Computed values

Ba4HfO6 in R-3c, holes by r2SCAN with spin–orbit coupling => Seebeck coefficient at 900 K (doping 1e+18 per cm³) 768 μV/K, Seebeck coefficient at 900 K (doping 1e+19 per cm³) 570 μV/K, Seebeck coefficient at 900 K (doping 1e+20 per cm³) 374 μV/K, Seebeck coefficient at 900 K (doping 1e+21 per cm³) 191 μV/K
hexagonal potassium calcium carbonate fluoride in P-6m2 by DFT-r2SCAN => rms displacement at 298 K (K, c) 0.104 Å, rms displacement at 298 K (K, perpendicular to c) 0.129 Å, rms displacement at 298 K (Ca, c) 0.082 Å, rms displacement at 298 K (Ca, perpendicular to c) 0.095 Å, rms displacement at 298 K (C, c) 0.110 Å, rms displacement at 298 K (C, perpendicular to c) 0.083 Å
Au2AsP2 in C2/m, holes by r2SCAN with spin–orbit coupling (remark: The undoped crystal's own electrons and holes change the coefficient by 10 μV/K or more up to 10²⁰ per cm³ at 300 K, up to 10²⁰ at 600 K and up to 10²⁰ at 900 K, and the second set's often at heavier doping and lower temperature too. Those values, of which some even have their sign reversed, hang on the overlap, and on giving electrons and holes the same relaxation time. r2SCAN can close a real gap. HSE06 gives these bands no gap) => Seebeck coefficient at 300 K (doping 1e+18 per cm³) -3 μV/K, Seebeck coefficient at 300 K (doping 1e+19 per cm³) 1 μV/K, Seebeck coefficient at 300 K (doping 1e+20 per cm³) 47 μV/K, Seebeck coefficient at 300 K (doping 1e+21 per cm³) 26 μV/K
Bi2O3 in P-421c, at 300 K by DFT-r2SCAN => lattice thermal conductivity 1.2 W/(m K), isotopically pure lattice thermal conductivity 1.2 W/(m K), lattice thermal conductivity in 100 nm grains 1.0 W/(m K), lattice thermal diffusivity 0.59 mm²/s, isochoric heat capacity 2.04 MJ/(m³ K), heat capacity weighted anharmonic linewidth percent of frequency 5.6
tetragonal potassium tetraperoxotantalate in I-42m by DFT-r2SCAN (remark: without LO-TO splitting) => highest zone-center phonon frequency 901 cm-1; vs measured: highest zone-centre phonon = 833 cm⁻¹ (powder, room-temperature Raman)
SrCa3Ge2 in Pmc21 by r2SCAN with spin–orbit coupling (remark: The undoped crystal's own electrons and holes change the coefficient by 10 μV/K or more up to 10¹⁸ per cm³ at 600 K and up to 10¹⁹ at 900 K, and the second set's often at heavier doping and lower temperature too. Those values, of which some even have their sign reversed, hang on the gap, and on giving electrons and holes the same relaxation time. r2SCAN usually makes a gap too narrow. HSE06 gives these bands a gap of 0.81 eV) => undoped Seebeck coefficient with scattering by density of states (600 K) -558 μV/K, undoped Seebeck coefficient with scattering by density of states (900 K) -380 μV/K
monoclinic ScAl<sub>7</sub>N<sub>8</sub> in Cm by DFT-r2SCAN => band gap at 300 K in r2SCAN 4.06 eV
trigonal MgZnSnF<sub>6</sub> in P312 by DFT-r2SCAN (remark: signs depend on the cell's orientation) => piezoelectric strain coefficient (d14) -12.6 pC/N, piezoelectric strain coefficient (d22) -10.0 pC/N
orthorhombic BaAg<sub>2</sub>GeS<sub>4</sub> in I222 by DFT-r2SCAN => largest Pockels coefficient 4.52 pm/V, largest n3r 63.4 pm/V, largest n3r over the permittivity along the field 5.48 pm/V
orthorhombic dibarium silicide in Pnma by DFT-r2SCAN => highest mode slope 10.4 cm-1/GPa, highest mode Gruneisen parameter 1.16, least Gruneisen parameter of modes from 50 cm-1 -0.3, bulk modulus 24 GPa
o-MgB<sub>12</sub>C<sub>2</sub> by DFT-r2SCAN => strongest infrared line 970 cm-1, strongest infrared line's intensity 478 km/mol, total infrared intensity 2507 km/mol, highest polar longitudinal frequency 1241 cm-1
monoclinic VSb<sub>2</sub>Se<sub>4</sub> in C2/m, 300 K by r2SCAN+rVV10 => lattice thermal conductivity (a) 1.6 W/(m K), lattice thermal conductivity (b) 4.0 W/(m K), lattice thermal conductivity (c) 0.68 W/(m K)
tetragonal Ge<sub>3</sub>O<sub>4</sub> in P4<sub>2</sub>/mbc, 300 K by DFT-r2SCAN => lattice thermal conductivity within one 100 nm grain (a) 4.0 W/(m K), lattice thermal conductivity within one 100 nm grain (b) 4.0 W/(m K), lattice thermal conductivity within one 100 nm grain (c) 8.1 W/(m K)
hexagonal Ba<sub>2</sub>CrNbO<sub>6</sub> in P6<sub>3</sub>/mmc by r2SCAN+U => compliances at 0 K (S11 + S12) 3.34 1/TPa, compliances at 0 K (S13) -0.98 1/TPa, compliances at 0 K (S33) 4.14 1/TPa
L10 PdZn in P4/mmm by DFT-r2SCAN => plasma energy 7.4 eV, root mean square Fermi speed 1.20 ×10⁶ m/s, states of both spins at Fermi level 0.20 per eV per atom, electron phonon coupling lambda 0.18, transport electron phonon coupling 0.20, phonon energy below which half of the transport coupling lies 13 meV
monoclinic Na<sub>3</sub>Sc(BO<sub>3</sub>)<sub>2</sub> in P2<sub>1</sub>/c by DFT-r2SCAN => static dielectric constant 10.5
LiNbO3-type magnesium titanate, O 1s, reference: IrO2, in space group 136 by DFT-r2SCAN => binding energy from the valence band top 527.50 eV, binding energy shift -2.50 eV, initial state part of the shift -4.01 eV, screening part of the shift 1.51 eV
SrBi3CuS6 in Pmc21 by DFT-r2SCAN => elastic constant (C11) 104 GPa, elastic constant (C12) 31.2 GPa, elastic constant (C13) 23.8 GPa, elastic constant (C22) 68.3 GPa, elastic constant (C23) 27.5 GPa, elastic constant (C33) 48.8 GPa
monoclinic iron(II) oxide in C2/c, 300 K by r2SCAN+U => cubic forces at classical thermal displacements percent of harmonic 20, four phonon percent of heat carrying phonons scattering 7, tunnelling percent of conductivity 3
CuSc2B4O10 in P21/c by r2SCAN and HSE06 => static dielectric constant 11.4
Sn5Se4 in P21/c, at 300 K by r2SCAN+rVV10 => frequency below which heat is carried in 100 nm grains (50%) 25 cm-1, frequency below which heat is carried in 100 nm grains (90%) 76 cm-1
monoclinic Ba<sub>2</sub>CuAsO in P2<sub>1</sub>/m, 300 K by r2SCAN+rVV10 => frequency below which heat is carried in 100 nm grains (50%) 50 cm-1, frequency below which heat is carried in 100 nm grains (90%) 103 cm-1
hexagonal SrCo<sub>6</sub>O<sub>11</sub> in P6<sub>3</sub>/mmc by r2SCAN+U => net magnetic moment 0.00 μB/atom
Y3CuSnS7 in P63 by DFT-r2SCAN => largest shear thickness coupling k2 5.8 %, largest clamped film e31f 0.58 C/m², largest harvesting figure 2.4 GPa